Calculated properties

compound & space group & case & theory & result & experimental value \\
\hline
LuInSi$_{2}$O$_{7}$ & C2, #5 & - & r2SCAN & cell volume per atom 12.3 Å³/atom & - \\
LaCu$_{2}$ & P6/mmm, #191 & - & PBE & lattice constant a 4.347 Å; unit cell dimension c 3.846 Å; ρ 7.018 g/cm³; mean nearest-neighbour distance 2.727 Å; shortest La nearest-neighbour distance 3.162 Å; maximum distance from La to its first-shell neighbors 3.162 Å & a = 4.345, c = 3.819 Å (diffraction) \\
GaTe & - & freestanding sheet & rSCAN & ionisation energy 5.56 eV & - \\
Al$_{3}$As$_{2}$Sb & I-4m2, #119 & -1% biaxial strain in the (001) plane & B3LYP & calculated band gap 2.46 eV & - \\